{"compound": "GaZn3Pt4", "space_group": "#139", "method": "DFT (r2SCAN)", "volume per atom [A^3/atom]": 14.3}
{"compound": "stannite-type CdCu2GeTe4", "system": "F_i", "method": "a hydrogen-like model (on r2SCAN+rVV10's band mass)", "remark": "a hydrogen-like estimate", "acceptor ionization energy ΔEA from the valence band edge [eV]": 0.04, "deepest defect transition level, from the nearer of the VBM and CBM [eV]": 0.04}
{"compound": "warwickite MgGaO4B", "method": "hybrid DFT (HSE06)", "calculated bandgap [eV]": 5.30}
{"compound": "S", "space_group": "P3221", "method": "r2SCAN+rVV10", "volume per atom [A^3/atom]": 23.8, "lab value": "S (Fddd): volume = 25.78 Å³/atom (diffraction)"}
{"compound": "In2Ti5O2", "space_group": "#74", "method": "DFT (r2SCAN)", "calculated density [g/cm^3]": 5.82, "E_compound − E_competing phases [meV atom⁻¹]": 90, "crystal binding energy relative to isolated atoms [eV per atom]": 5.09, "Fermi-level density of states [per eV per atom]": 0.46}
{"compound": "Ga3AsTeSe2(20-1) slab", "space_group": "#8", "method": "r2SCAN+rVV10", "surface formation energy [J/m^2]": 0.59}
{"compound": "ZnBeSi2N4", "space_group": "Pc", "method": "HSE06+D3", "calculated smallest valence-to-conduction band separation at the same k-point [eV]": 6.33, "calculated density [g/cm^3]": 4.28, "E_compound − E_competing phases [meV atom⁻¹]": 34}
{"compound": "RhNiAs", "space_group": "#129", "system": "temperature: 1200", "method": "PET-MAD, by classical dynamics at 300 K", "linear expansion coefficient α at room temperature from uMLIP molecular dynamics [ppm/°C]": 14.1}